DFT results

Q: What does PBE give for a (001) slab of rocksalt ZrN (9.1 Å film)?
A: The electron work function is 2.12 eV.
As measured, ZrN (Fm-3m) has a work function of 3.9 eV.

Task: estimate the PBEsol result for Cs2Pb2Br3Cl3 (No. 69).
Answer: mean atomic volume 37.8 Å³ per atom

Task: estimate the LDA result for a (010) slab of TiNbO4 (titanium niobium oxide) (No. 65) (10.0 Å film).
Answer: surface energy 0.83 J/m²

Task: estimate the PBE+D3(BJ) result for a Bi substitutional on Mo (Bi_Mo) (site 1 of 4) in Mo4S4Se3Te (No. 156) (1 in 12).
Answer: lattice constant a 3.264 Å, unit-cell parameter c 25.32 Å, average distance from the dopant site to its 6 nearest neighbors 2.915 Å and lattice volume change on a per-atom basis 2.809 %

Q: What does HSE06 give for a (100) slab of Pb2SnSe3 (lead tin selenide) (No. 139) (8.6 Å film)?
A: The calculated VBM–CBM gap is 1.36 eV.
In experiments on Pb2SnSe3 (alloy, Fm-3m), the band gap is 0.1 eV (film, doped, 2 K, infrared Landau-level magneto-spectroscopy).

Q: What does SevenNet-0+D3(BJ) (machine-learned potential) give for a (100) slab of Sc3InN4 (scandium indium nitride) (No. 139) (4.5 Å film)?
A: The surface energy is 1.43 J/m².

Task: estimate the MACE-MPA-0 (machine-learned potential) result for Y6FeCu3 (P-6).
Answer: K_0 53 GPa

Q: What does PBEsol give for an As substitutional on P (As_P) in BaIr2P2 (barium iridium phosphide) (No. 139) (25% As)?
A: The density of states within about 0.4 eV of the Fermi energy is 0.437 states/eV per atom.

Q: What does PBE give for a (110) slab of bcc W (6.7 Å film)?
A: The density of states within about 0.2 eV of the Fermi energy is 0.859 states/eV per atom.

Task: estimate the r2SCAN result for a neutral vacant Ga site (Va_Ga) (site 2 of 2) in Sc3Ga2AlN6 (scandium gallium aluminum nitride) (No. 8) (36-atom cell).
Answer: largest local spin magnetic moment μ_spin 0.593 Bohr magnetons

Q: What does PBEsol give for a (111) slab of L12 Zr3Al (7.5 Å film)?
A: The average nearest-neighbour interatomic distance is 2.976 Å, the vertical distance between the film's topmost and bottommost nuclei is 4.989 Å and the shortest nearest-neighbor distance is 2.943 Å.

Q: What does r2SCAN+D3(BJ) give for a sheet of Hf3S5Se (No. 146) (3 layers)?
A: The calculated E_g^dir is 1.890 eV.
Experimentally, bulk Hf3S5Se (alloy, P-3m1) has a band gap of 1.73 eV (300 K, optical absorption edge).

Q: What does PBE+rVV10L give for a (100) slab of ZrFePdSi2 (zirconium iron palladium silicide) (No. 119) (5.8 Å film) (remark: doubtful)?
A: The density of states within about 0.2 eV of the Fermi energy is 0.915 states/eV per atom.

Task: estimate the r2SCAN result for a (100) film of CaSi (about 11 Å thick).
Answer: electron work function 3.62 eV

Task: estimate the r2SCAN result for a neutral vacant As site (Va_As) (site 4 of 4) in GaAlAs2 (gallium aluminum arsenide) (No. 1) (32-atom cell, from the pure elements).
Answer: defect formation enthalpy ΔH_f 4.43 eV

Task: estimate the PBE result for a C substitutional on N (C_N) (next to 4 Ge) in SnGe5N8 (No. 166) (1 in 16) (remark: doubtful).
Answer: total spin moment m_s of the cell 0.375 Bohr magnetons and largest local spin magnetic moment μ_spin 0.070 Bohr magnetons

Q: What does PET-OMat-S (machine-learned potential) give for a (110) slab of 3C-SiC (No. 216) (6.2 Å film, hydrogen-capped)?
A: The surface formation energy with respect to the bulk and H2 molecules is -0.200 J/m².

Task: estimate the PBEsol result for a (11-20) slab of La2SSe2 (No. 187) (4.6 Å film).
Answer: ionization potential (IP) 4.54 eV

Task: estimate the PBEsol result for In substituting for Si (site 2 of 2) in Y2Si2O7 (P21/m) (1 in 8).
Answer: calculated maximum gap around the Fermi energy 4.053 eV and calculated energy gap between occupied and unoccupied states 0.000 eV

Task: estimate the PBE result for CdHfO3 (C2/m).
Answer: shortest nearest-neighbor distance 2.002 Å

Task: estimate the PBE result for a Ga substitutional on Pb (Ga_Pb) in PbSi5 (lead silicide) (No. 156) (1 in 4).
Answer: substitution energy -1.40 eV

Q: What does MACE-MPA-0 (machine-learned potential) give for Zr substituting for Al (4-fold site) in theta-Al2O3 (C2/m) (1 in 12)?
A: The substitution energy is 1.02 eV.

Q: What does SevenNet-0 (machine-learned potential) give for Ti6CN5 (No. 65)?
A: The E_f is -1.66 eV per atom.

Task: estimate the SevenNet-0 (machine-learned potential) result for a neutral vacant Zr site (Va_Zr) in ZrSe3 (zirconium selenide) (No. 11) (32-atom cell, Zr-rich) (remark: doubtful: it includes the strain energy of another functional's geometry).
Answer: defect formation enthalpy ΔH_f 5.34 eV